Calculated properties

| compound | space group | system | theory | remark | result | experimental value |
|---|---|---|---|---|---|---|
| orthorhombic Ag₂LaBa₂ | Cmmm | - | r2SCAN meta-GGA | - | E_f -0.16 eV/atom | - |
| ZrSiSe4 | P2/m | - | r2SCAN+rVV10 | - | magnetic moment 0.00 Bohr magnetons per atom | - |
| monoclinic Be₃Sb₂P₄ | P2₁/m | - | r2SCAN+rVV10 | - | theoretical density 3.81 g/cc; signed distance to the hull of all other phases (positive above) 61 meV atom⁻¹; crystal binding energy relative to isolated atoms 3.72 eV/atom | - |
| orthorhombic BiLa₄O₄I | Cmmm | - | r2SCAN meta-GGA | - | K0 65 GPa | - |
| antiperovskite Sr3SbN | Pm-3m | - | HSE06 with spin-orbit coupling | - | computed band gap 0.88 eV | band gap = 1.15 eV (powder, diffuse reflectance) |
| FeScTaO5 | P21/c | - | r2SCAN+U | - | maximum local moment m_max 3.40 Bohr magnetons; saturation magnetization 0.00 T; ferromagnetic stabilization energy relative to the lowest competing magnetic order -11 meV per magnetic atom | - |
| orthorhombic rubidium metaphosphate(132) slab | Cmcm | - | r2SCAN meta-GGA | - | surface energy per unit area 0.16 J m⁻² | - |
| triclinic CsRb₃KBaMg₈Ga₈(NO)F₄₈·2H₂O | P1 | - | r2SCAN meta-GGA | - | magnetic moment 0.00 Bohr magnetons per atom | - |
| tetragonal Tc₂SrBaO₆ | I4/mmm | - | HSE06 hybrid DFT | - | computed band gap 2.86 eV | - |
| triclinic WVScO₇ | P1 | - | r2SCAN+rVV10 | - | theoretical density 5.12 g/cc; signed distance to the hull of all other phases (positive above) 54 meV atom⁻¹; crystal binding energy relative to isolated atoms 6.54 eV/atom | - |
| cubic GaCr₃ | Pm3̄n | - | DFT (PBEsol) | - | E_f -0.08 eV/atom | formation enthalpy = -47.2 kJ/mol (powder, 298 K, direct synthesis calorimetry) |
| monoclinic titanium diphosphide | C2/m | no spin | r2SCAN+rVV10 | - | V/N 15.4 Å³/atom | - |
| rhombohedral Al₂Mn₂C₃ | R3̄m | - | DFT (PBEsol) | - | V/N 10.4 Å³/atom | - |
| monoclinic Mo₆SrSe₅S | Pm | - | r2SCAN+rVV10 | - | shear modulus 29 GPa; modulus of elasticity in tension 74 GPa | - |
| Bi2ZnFeTe5 | C2/m | - | r2SCAN+rVV10 | - | E_f -0.14 eV/atom | - |
| TiMn2Rh | Fm-3m | - | r2SCAN meta-GGA | - | theoretical density 7.56 g/cc; signed distance to the hull of all other phases (positive above) 189 meV atom⁻¹; crystal binding energy relative to isolated atoms 4.41 eV/atom; Fermi-level density of states 1.32 per eV per atom | - |
| hexagonal Pd₃CoGe₂ | P6̄2m | - | r2SCAN meta-GGA | - | theoretical density 10.04 g/cc; signed distance to the hull of all other phases (positive above) 55 meV atom⁻¹; crystal binding energy relative to isolated atoms 4.48 eV/atom; Fermi-level density of states 0.27 per eV per atom | - |
| trigonal Al₃Pd₂O₇ | P3 | - | r2SCAN meta-GGA | the magnetic order is undecided | maximum local moment m_max 0.31 Bohr magnetons; saturation magnetization 0.02 T; magnitude of the spin polarization at the Fermi level 78 %; ferromagnetic stabilization energy relative to the lowest competing magnetic order 1 meV per magnetic atom | - |
| monoclinic CrAlScFeTe₆ | P2₁/c | - | r2SCAN+rVV10 | - | theoretical density 5.22 g/cc; signed distance to the hull of all other phases (positive above) 49 meV atom⁻¹; crystal binding energy relative to isolated atoms 3.75 eV/atom | - |
| CrWN2 | Amm2 | - | HSE06 hybrid DFT | - | HSE06 bulk modulus 297 GPa; modulus of rigidity from HSE06 132 GPa; HSE06 Young's modulus 344 GPa | - |
| Cr6CN3 | R3 | double counting: fixed, bands: r2scan, kelvin: 600 | r2SCAN+DMFT at 600 K with a fixed double counting | - | DMFT magnetic-ion character of the band-edge states (lesser of the two edge values, 0 if there is no gap or a broad band defines it) 0.00 % | - |
| trigonal BiTlKF₆ | P3 | - | r2SCAN meta-GGA | - | shear modulus 19 GPa; modulus of elasticity in tension 51 GPa | - |
| Mg3VN2Se2 | Cmcm | - | r2SCAN+rVV10 | - | V/N 15.4 Å³/atom | - |
| hexagonal SnNi₃Te₄ | P6₃/mmc | - | r2SCAN+rVV10 | - | E_f -0.28 eV/atom | - |
| monoclinic Mn₂GeO₅ | C2/c | - | r2SCAN+U | - | E_f -1.92 eV/atom | - |
| cubic manganese monogermanide(100) slab | P2₁3 | - | r2SCAN meta-GGA | - | surface energy per unit area 1.01 J m⁻² | - |
| rhombohedral GaFeGe₂ | R3̄m | - | r2SCAN meta-GGA | - | E_f 0.03 eV/atom | - |
| orthorhombic Ge₅Si₃O₁₆ | Cmmm | - | a learned potential, Reuss's bound at 300 K, on a structure that the potential relaxed and DFT didn't | - | Reuss-averaged bulk modulus BR at 300 K (ML potential) 270.4 GPa | - |
| hexagonal Sc₃CuO₅ | P6₃/mmc | - | r2SCAN meta-GGA | - | computed band gap 1.92 eV | - |
| orthorhombic AlCuO₃ | Fddd | - | r2SCAN+U | - | magnetic moment 0.00 Bohr magnetons per atom | - |
| Al2Hf3N5 | P63/mmc | - | r2SCAN meta-GGA | - | magnetic moment 0.05 Bohr magnetons per atom | - |
| orthorhombic ThZnO₃ | Pnma | - | r2SCAN meta-GGA | - | V/N 12.5 Å³/atom | - |